Compound	Symmetry	System	lab value	Theory	Remark	Electron affinity (EA) [eV]
NbLi₂O₃	#12	(010) face, 13.2 Å film	-	HSE12+SOC	-	2.38
Ag2SiTe3	Cc	(010) surface, 6.6 Å film	-	r2SCAN+D3(BJ)-ATM	-	5.09
CaCs₂ClI₃	#71	(010) face, 9.1 Å film	-	GGA-PBEsol	-	1.70
Cu₂GeS₃	#44	(010) face, 16.5 Å film	-	HSE	-	4.59
Te₂As₂Se	-	neutral Te-on-Se antisite in a sheet, 60-atom cell	-	HSE	-	4.00
AsP₅	-	neutral P-on-As antisite in a sheet, 30-atom cell	-	LDA	doubtful	4.45
Cu₂NaKTe₂	#164	(112̄0) face, 8.8 Å film	-	SCAN+rVV10	-	2.56
In₄N₃As	#156	(112̄0) face, 3.7 Å film	-	HSE	-	3.60
ZnSb₂	#96	(100) face, 8.9 Å film	-	LDA	-	4.18
SnZnO₃	#30	(010) face, 3.9 Å film	-	HSE	-	4.80
PdCs₂S₂	#71	(010) face, 18.4 Å film	-	mTASK	-	2.06
AlBiO₃	#54	(001) face, 4.9 Å film	-	HISS+SOC	-	2.76
HfLaSbO₆	#149	(112̄0) face, 5.4 Å film	-	GGA-PBEsol	-	4.27
RbSrCl3	Pnma	(001) surface, 7.6 Å film	-	HISS	-	1.69
RaTe	-	slab cut parallel to the (110) plane, about 13 Å thick	-	HSE03	-	2.24
anticotunnite Li₂O	-	(001) face, 8.7 Å film	-	HSE12s	-	0.89
KAuS3	C2/c	(001) surface, 6.9 Å film	-	AM05	-	2.70
PbK₂SeTe	#11	(010) face, 13.5 Å film	-	PBEsol+D3(BJ)	-	2.69
Hf₃S₂SeTe₃	#8	two-dimensional crystal, 2 layers	-	HSE06+D3(BJ)	doubtful	4.73
ordered Sr₀.₈Ca₀.₂S	#139	(100) face, 6.3 Å film	-	r2SCAN+rVV10	-	2.26
ordered PbSe₀.₅Te₀.₅	#31	(100) face, 9.1 Å film	-	HSE	-	3.59
RbSbF₃Br	#2	(010) face, 20.4 Å film	-	r2SCAN+D4	-	1.92
Au₂RbAsS₄	#23	(100) face, 9.3 Å film	-	vdW-DF-C09	-	4.16
InCuS₂	#160	(112̄0) face, 9.7 Å film	InCuS2 (chalcopyrite, I-42d): electron affinity 4.04 eV	r2SCAN+D4	-	4.47
ZnLiKTe₂	#12	(100) face, 12.0 Å film	-	LDA	-	2.62
BSe	-	Si substituting for B in a sheet, 1 in 32	-	HSE	doubtful	2.93
monoclinic SnCsCl₃	-	(001) face, 15.3 Å film	SnCsCl3 (Pm-3m): electron affinity 3.47 eV (film, IPES aligned with DFT DOS)	GGA-PBEsol	-	3.15
HgCd₂SeTe₂	#36	(010) face, 11.7 Å film	-	HSE12	-	4.00
SrAs	#71	(100) face, 9.1 Å film	-	HISS	-	2.33
AuRbS₂	#127	(100) face, 15.3 Å film	-	HSE	-	4.16
Ga₂In₃AsSb₄	#8	(010) face, 6.7 Å film	-	r²SCAN	-	4.44
TlCdCsCl₆	#149	(112̄0) face, 13.6 Å film	-	HSE	-	4.77